{"compound": "KLaSn2O6", "space_group": "P4/mmm", "method": "rVV10+U", "mean atomic volume [Å3/atom]": 14.0}
{"compound": "B2 ruthenium monoaluminide", "system": "at 12 GPa", "method": "PBE", "mean atomic volume [Å3/atom]": 12.9, "experiment": "RuAl (Pm-3m) at ambient pressure: volume 13.39 Å³/atom (diffraction)"}